* hP12-tungsten diboride in P63/mmc, #194, neutral vacancy on the W sublattice (V_W), 48-atom cell, B-rich: DFT-PBEsol defect formation enthalpy ΔHf 1.30 eV
* ordered ZrNCl0.75I0.25, two-dimensional (2D) nanosheet: DFT-r2SCAN me* 0.35 m_e
* ε-indium monoselenide, neutral H interstitial (H_i), under -2% of biaxial strain in the (0001) plane, 32-atom cell, In-rich: PBE+D4 (remark: doubtful: it includes the strain energy of another functional's geometry) defect formation enthalpy ΔHf 1.48 eV
* hexagonal ordered Mo0.5W0.5Se2 in P-6m2, #187: DFT (LDA) calculated maximum gap around the Fermi energy 0.724 eV, calculated HOMO-LUMO gap 0.724 eV [observed: Mo0.5W0.5Se2 (monolayer, P63/mmc): optical gap 1.57 eV (monolayer, 300 K, photoluminescence)]
* trigonal HfTaAlC in P-3m1, #164, neutral Ta-on-Al antisite (Ta_Al), 32-atom cell: DFT-r2SCAN average nearest-neighbor outward relaxation at the defect site 0.012 Å, largest displacement of a host atom 0.066 Å
* rock-salt ZnO in Fm-3m, (001) surface, 8.5 Å film: DFT-PBE VBM depth below vacuum 5.12 eV [observed: ZnO (P63mc): ionisation energy 7.82 eV (photothreshold)]
* trigonal CoNi2Al3 (10-10) surface in P-3m1, #164, 10.5 Å film: DFT-PBEsol ⟨dNN⟩ 2.402 Å, slab thickness between the outermost nuclei 9.216 Å, shortest nearest-neighbor distance 2.303 Å
* L12 AuAg3 in Pm-3m, (111) surface, 7.0 Å film: DFT-PBEsol E_vac − EF 4.80 eV